Calculated properties

1. Pb2HfSnO6 (P4mm, #99), +0.5% isotropic strain within the (001) plane: DFT (PBEsol) strain normal to the (001) plane -0.374 %
2. MoTiB2 (I41md, #109): SevenNet-0 (machine-learned potential) lowest optical phonon at the zone centre (negative if imaginary) 117.4 cm⁻¹
3. Pt3Ag2Cu7 (P-4m2, #115): DFT (PBEsol) density of states within about 0.4 eV of the Fermi level 0.409 states/eV per atom
4. tetragonal Fe2As (P4/nmm): PET-OMat-S (machine-learned potential) volume 13 Å³ per atom [experimental value: volume 13.10 Å³/atom (diffraction)]
5. Cd3Se3O10 (P21, #4): WC (remark: doubtful: it includes the strain energy of another functional's geometry) energy of formation -1.0 eV per atom
6. PtSeTe (P3m1), at 0.5 GPa: rVV10 density of states within about 0.2 eV of the Fermi level 0.351 states/eV per atom, mean Fermi velocity 4.915 10⁵ m/s
7. TaMoPt2 (Pmm2): DFT (PBEsol) density of states within about 0.2 eV of the Fermi level 0.477 states/eV per atom, mean Fermi velocity 5.113 10⁵ m/s
8. K4HF3 (P4/mmm): DFT (PBEsol) mean electron mass 0.64 electron masses
9. ordered W0.5Mo0.5O3 (P4cc, #103), +1.5% axial strain along [001] at fixed cross-section: DFT (PBEsol) mean distance to the nearest neighbour 1.815 Å, shortest distance from W to its first shell of neighbours 1.761 Å, longest distance from W to its first shell of neighbours 1.902 Å
10. Ge2HfSiO6 (P4/mmm): MACE-MPA-0 (machine-learned potential) (remark: without LO-TO splitting) top optical phonon 963 cm⁻¹
11. InAl2GaO6 (Cm): SevenNet-0 (machine-learned potential) energy of formation -2.4 eV per atom
12. Li3CaMnN3 (R-3, #148): r2SCAN meta-GGA (remark: doubtful: it includes the strain energy of another functional's geometry) energy of formation -0.8 eV per atom
13. SrCaNb2O6 (P4/mmm, #123): RPBE (remark: doubtful: it includes the strain energy of another functional's geometry) energy of formation -2.6 eV per atom
14. BaIn2SiGe (I4mm, #107): DFT (PBEsol) energy of formation -0.3 eV per atom
15. PbSnSbCl (R3m), +2% biaxial strain in the (0001) plane: DFT (PBEsol) volume 30 Å³ per atom
16. Mg2SSe (P-4m2): PET-MAD-S 1.6 (machine-learned potential) (remark: without LO-TO splitting) top optical phonon 330 cm⁻¹
17. Ta4WC5 (R-3m, #166): DFT (PBEsol) energy of formation -0.5 eV per atom
18. Ba2TiReO6 (Fm-3m, #225): DFT (PBEsol) density 7.954 g/cm³, mean distance to the nearest neighbour 2.150 Å, lattice constant a 7.963 Å, mean distance from the Ba site to its 12 nearest neighbours 2.815 Å
19. rocksalt InN (Fm-3m, #225): DFT (PBEsol) volume 13 Å³ per atom [experimental value: InN (P63mc): volume 15.39 Å³/atom (diffraction)]
20. NbN (P63mc, #186): DFT (PBEsol) density 6.904 g/cm³, mean distance to the nearest neighbour 1.970 Å, lattice constant a 3.154 Å, lattice constant c 5.969 Å, shortest distance from Nb to another atom 1.970 Å [experimental value: NbN (fcc, Fm-3m): density 8.47 g/cm³]
21. Ga2AlAs3 (Imm2, #44), +1.6% isotropic strain within the (001) plane: CHGNet 0.3.0 (machine-learned potential) lowest optical phonon at the zone centre (negative if imaginary) 47.35 cm⁻¹
22. TiWRu2 (P4/mmm): PET-MAD-S 1.6 (machine-learned potential) lowest optical phonon at the zone centre (negative if imaginary) 111.4 cm⁻¹
23. TiSe2O6 (P21/c, #14), +1.5% isotropic strain within the (100) plane: DFT (PBEsol) calculated band gap 2.4 eV
24. MnFeNi6 (P4/mmm, #123), external pressure of 10 GPa: DFT (PBEsol) change in volume -4.228 %